DFT results

crystal & symmetry & case & theory & remark & result & lab value \\
\hline
EuMg$_{2}$H$_{6}$ & P4/mmm, #123 & $\mathrm{Pb_{Mg}}$, 1 in 8 & HSE06 & doubtful & calculated maximum bandgap in the neighbourhood of the Fermi energy 1.373 eV; calculated HOMO-LUMO gap 1.373 eV; M$_{tot}$ per cell 28 μ_B; maximum local spin moment 6.841 μ_B & - \\
zinc-blende AlP & F-43m & V substituting for Al, 1 in 27 & PBEsol & doubtful & calculated maximum bandgap in the neighbourhood of the Fermi energy 0.558 eV & undoped AlP (F-43m): band gap 2.45 eV (300 K, indirect absorption edge) \\
strontium selenite (SrSeO$_{3}$) & Pnma, #62 & $\mathrm{Fe_{Se}}$, 1 in 8 & HSE06 & - & calculated maximum bandgap in the neighbourhood of the Fermi energy 2.535 eV; calculated HOMO-LUMO gap 2.535 eV; M$_{tot}$ per cell 4 μ_B; maximum local spin moment 3.068 μ_B & - \\
In2Al5As7 & Cm & neutral As-on-In antisite (site 2 of 2), 42-atom cell & r²SCAN & - & calculated maximum bandgap in the neighbourhood of the Fermi energy 0.903 eV; calculated HOMO-LUMO gap 0.903 eV & - \\
Tl3SeI & P63/mmc & - & DD-r2SCANH & - & calculated maximum bandgap in the neighbourhood of the Fermi energy 2.033 eV; calculated HOMO-LUMO gap 2.033 eV & - \\
CuBC4N4 & P-43m & Ti substituting for Cu, 1 in 4 & HSE06 & - & calculated maximum bandgap in the neighbourhood of the Fermi energy 1.697 eV; calculated HOMO-LUMO gap 0.241 eV; M$_{tot}$ per cell 3 μ_B; maximum local spin moment 1.540 μ_B & - \\
Ba$_{4}$Sr$_{4}$Ge$_{4}$AsSe$_{15}$ & Cm, #8 & - & HISS & - & calculated maximum bandgap in the neighbourhood of the Fermi energy 1.266 eV; calculated HOMO-LUMO gap 1.198 eV; maximum local spin moment 0.404 μ_B & - \\
AgAuAl$_{2}$O$_{4}$ & P$\bar{6}$m2, #187 & $\mathrm{Va_{Ag}}^{0}$, 32-atom cell & optB88-vdW & - & calculated maximum bandgap in the neighbourhood of the Fermi energy 1.280 eV; calculated HOMO-LUMO gap 0.000 eV & - \\
calcium metagermanate wollastonite & - & $\mathrm{Mn_{Ge}}$ (site 2 of 3), 1 in 6 & DD-r2SCANH & - & calculated maximum bandgap in the neighbourhood of the Fermi energy 5.143 eV; calculated HOMO-LUMO gap 5.143 eV; M$_{tot}$ per cell 3 μ_B; maximum local spin moment 2.621 μ_B & - \\
4H-zinc monosulfide & - & - & DD-r2SCANH+SOC & - & calculated maximum bandgap in the neighbourhood of the Fermi energy 3.985 eV; calculated HOMO-LUMO gap 3.985 eV & band gap 3.85 eV (4H) \\
AlB$_{3}$N$_{4}$ & P$\bar{4}$3m, #215 & $\mathrm{Va_{B}}^{0}$, 32-atom cell & rSCAN & - & calculated maximum bandgap in the neighbourhood of the Fermi energy 2.964 eV; calculated HOMO-LUMO gap 0.190 eV & - \\
Cs$_{2}$LiMnO$_{4}$ & Cmc2$_{1}$, #36 & $\mathrm{Cl_{O}}$ (site 2 of 3), 1 in 16 & r2SCAN+rVV10 & - & calculated maximum bandgap in the neighbourhood of the Fermi energy 1.690 eV; calculated HOMO-LUMO gap 1.690 eV & - \\